Simulation summary

We ran DFT (LDA) on Cu$_{2}$RhPt (No. 139) and found that its average DOS within approximately ±0.2 eV of the Fermi level is 1.505 states/eV per atom and its average Fermi velocity is 2.566 10⁵ m/s.
We ran DFT-PBEsol on zinc-blende TiC (No. 216) and found that its bulk modulus K is 174 GPa. In experiments on TiC (NaCl structure, Fm-3m), the bulk modulus is 242 GPa (from elastic constants).
When L12 Ni$_{3}$Si is calculated with revPBE, the computed bandgap is 0.0 eV. When it is measured, the band gap is 0 eV (metallic, no gap).
We ran SCAN on SrGa$_{2}$ (No. 191) and found that its average DOS within approximately ±0.2 eV of the Fermi level is 0.408 states/eV per atom and its average Fermi velocity is 5.760 10⁵ m/s.
When gray tin (Sn) (+2.25% (110) biaxial strain) is calculated with PW91, the average DOS within approximately ±0.2 eV of the Fermi level is 0.106 states/eV per atom, the strain-induced change in total energy is 8.028 meV/atom and the average in-plane stress (σ$_{xx}$ + σ$_{yy}$)/2 (tensile > 0) is 1.540 GPa.
When NiSe (No. 194) (constrained to the NiS lattice) is calculated with PW91 (remark: doubtful), the average Fermi velocity is 4.664 10⁵ m/s.
When AlBNP (P3m1) (+1.6% biaxial strain in the (0001) plane) is calculated with DFT-PBEsol, the strain-induced change in total energy is 7.525 meV/atom and the average in-plane stress (σ$_{xx}$ + σ$_{yy}$)/2 (tensile > 0) is 6.519 GPa.
When RuO$_{2}$ (No. 136) (+0.5% [110] uniaxial strain) is calculated with PET-OMat-S (machine-learned potential), the strain-induced change in total energy is 0.313 meV/atom and the applied uniaxial stress (σ > 0 for tension) is 1.946 GPa.
We ran DFT-PBEsol on hexagonal VB$_{2}$ and found that its electron-phonon resistivity at 300 K is 8 μΩ-cm. As measured, it has a resistivity of 41 μΩ cm (295 K).
When Li$_{2}$AuSn (No. 216) (constrained to the Li$_{2}$CuSn lattice) is calculated with DFT-PBEsol, the avg. NN distance r$_{NN}$ is 2.691 Å and the average nearest-neighbor distance at the 8-coordinate Au site is 2.691 Å.
We ran GLLB-SC on zinc-blende AlP (F-43m) (-1% uniaxial strain along [001]) and found that its direction-averaged hole mass m$_{h}$ (harmonic mean) is 0.394 m_e.
When cubic HgF$_{2}$ is calculated with GW (G0W0@PBE), the computed minimum direct energy gap is 2.666 eV.
When TaAs (No. 109) is calculated with PET-OMAD-S (machine-learned potential), the Voigt–Reuss–Hill shear modulus is 91.54 GPa, the E$_{Hill}$ is 234.6 GPa, the C11 is 288.5 GPa, the C12 is 156.4 GPa, the C13 is 126.9 GPa and the C33 is 231.9 GPa.
When B19 WIr (-0.75% (001) biaxial strain) is calculated with DFT-PBEsol, the unit-cell parameter a is 4.408 Å, the b-axis lattice constant is 2.736 Å, the lattice constant c is 4.831 Å, the D$_{calc}$ is 21.44 g/cm3, the avg. NN distance r$_{NN}$ is 2.696 Å and the distance from tungsten to the closest atom in its first coordination shell is 2.696 Å. As measured, WIr (Pmma) has a = 4.452, b = 2.76, c = 4.811 Å (diffraction, on the paper's own axes).
When ordered InSb$_{0.75}$As$_{0.25}$ (No. 215) is calculated with PET-OMAD-S (machine-learned potential), the Voigt–Reuss–Hill shear modulus is 20.67 GPa, the E$_{Hill}$ is 53.52 GPa, the Γ-point frequency of the computational cell's topmost phonon branch is 193.0 cm^-1, the ΔE$_{mix}$ vs. F$\bar{4}$3m InAs and F$\bar{4}$3m InSb is 11.65 meV/atom, the Poisson's ratio (Voigt–Reuss–Hill average) is 0.294 and the calculated Vickers hardness (empirical relation) is 3.122 GPa.
When TiF$_{2}$ (No. 225) is calculated with DFT-PBEsol, the largest atomic spin magnetic moment is 1.422 μB.
When Lu (No. 194) is calculated with DFT-r2SCAN, the basal-plane ρλ is 15.36 10⁻¹⁶ Ω m² and the ρλ figure of merit for c-axis transport is 6.015 10⁻¹⁶ Ω m².
When TaWMoC$_{2}$ (No. 160) is calculated with DFT-r2SCAN, the cell volume per atom is 12 Å³ per atom.
When MgO (Fm-3m) (at 4.5 GPa) is calculated with GW (G0W0@PBEsol), the computed bandgap is 7.5 eV. Experimentally, MgO (Fm-3m) at ambient pressure has a band gap of 8.0 eV (probably optical gap).
We ran r2SCAN+D3(BJ) on ordered Sn$_{0.5}$Ge$_{0.5}$ (No. 216) (-0.8% (001) biaxial strain) and found that its average DOS within approximately ±0.2 eV of the Fermi level is 0.010 states/eV per atom, its strain-induced change in total energy is 1.168 meV/atom and its average in-plane stress (σ$_{xx}$ + σ$_{yy}$)/2 (tensile > 0) is -0.802 GPa.
When WSi$_{3}$C$_{4}$ (No. 156) is calculated with DFT-r2SCAN, the cell volume per atom is 11 Å³ per atom.
When L11 PtCu (R-3m) (+4.5% uniaxial strain along [0001]) is calculated with DFT-r2SCAN, the cell volume per atom is 14 Å³ per atom.
When ordered Mg$_{0.5}$Cd$_{0.5}$S (No. 115) is calculated with PBEsol+D3, the cell volume per atom is 23 Å³ per atom.
When zinc-blende BP is calculated with DFT-PBEsol, the cell volume per atom is 12 Å³ per atom. In the lab, BP (F-43m) shows a volume of 11.77 Å³/atom (diffraction).